Pb2SnTiO6 (lead tin titanium oxide) (R3m) | WC | volume per atom 13.1 Å^3/atom
platinum monobismuthide (Pm-3m) | optB88-vdW | volume per atom 22.6 Å^3/atom; vs experiment: PtBi (P63/mmc): volume = 22.13 Å³/atom (diffraction)
ordered In0.5Ga0.5Se (P3m1) | LDA | volume per atom 26.1 Å^3/atom
Ag4In2SnSb (silver indium tin antimonide) (Pmm2), at 3 GPa | MACE-MPA-0 (machine-learned potential) | volume per atom 21.4 Å^3/atom
Mg2CdZn3O6 (magnesium cadmium zinc oxide) (R3) | PBEsol | volume per atom 12.4 Å^3/atom
ordered Ge1.5Si1.5N4 (Cc) | PET-OMAD-S (machine-learned potential) | volume per atom 11.5 Å^3/atom
cassiterite (stannic oxide), biaxially strained by +1% in the (001) plane | PBEsol | volume per atom 12.3 Å^3/atom; vs experiment: unstrained SnO2 (P42/mnm): volume = 11.92 Å³/atom (diffraction)
chalcopyrite copper aluminum sulfide (I-42d), +1.5% [100] uniaxial strain | PBE | volume per atom 19.0 Å^3/atom; vs experiment: unstrained CuAlS2 (I-42d): volume = 18.57 Å³/atom (diffraction)
h-scandium mononitride | PBE | volume per atom 13.5 Å^3/atom; vs experiment: ScN (Fm-3m): volume = 10.94 Å³/atom (diffraction)
CuAgGeSe3 (Cm) | PBE | volume per atom 24.4 Å^3/atom
Sn3STe2 (I4/mmm) | PET-OMAD-S (machine-learned potential) | volume per atom 28.6 Å^3/atom
Ga3O4Cl (P4/mmm) | PBEsol | volume per atom 12.5 Å^3/atom